formula; space group; case; method; result; experiment
β-gallium oxyhydroxide; Pmn21, #31; -; r²SCAN; static dielectric constant ε_0 11.9; -
BaCu4Se3; Cmcm; element: Cu, temperature: 600, vacancies: 0; PET-MAD corrected by r2SCAN, by classical dynamics; log₁₀ D*_Cu (600 K, perfect crystal, value or upper limit) -6.18 log₁₀ of cm²/s; -
PbO2; P-3m1; -; optB86b-vdW; total magnetic moment per atom 0.00 μ_B/atom; -
Li7Mg2Ga7O16; P2/m; -; r²SCAN; "shallow-donor binding energy in the hydrogenic effective-mass approximation 35.47 meV; orbit radius of a donor electron in the hydrogenic model 13.4 angstrom; ε_static (point-charge screening) 14.9"; -
hexagonal Ba3AsN; P63/mmc, #194; -; r2SCAN+rVV10; total magnetic moment per atom 0.00 μ_B/atom; -
trigonal LaLi3As2; P-3m1, #164; -; r²SCAN; calculated bandgap 0.81 eV; -
monoclinic SnLi2S3; C2/c, #15; -; DD-RSH-CAM with spin-orbit coupling; calculated bandgap 2.76 eV; band gap 2.38 eV
O3-ScNaO2; -; -; r²SCAN; "ρ_calc 3.58 g/cm^3; energy relative to competing phases -197 meV/atom; cohesive energy (E_coh) 5.81 eV/atom"; -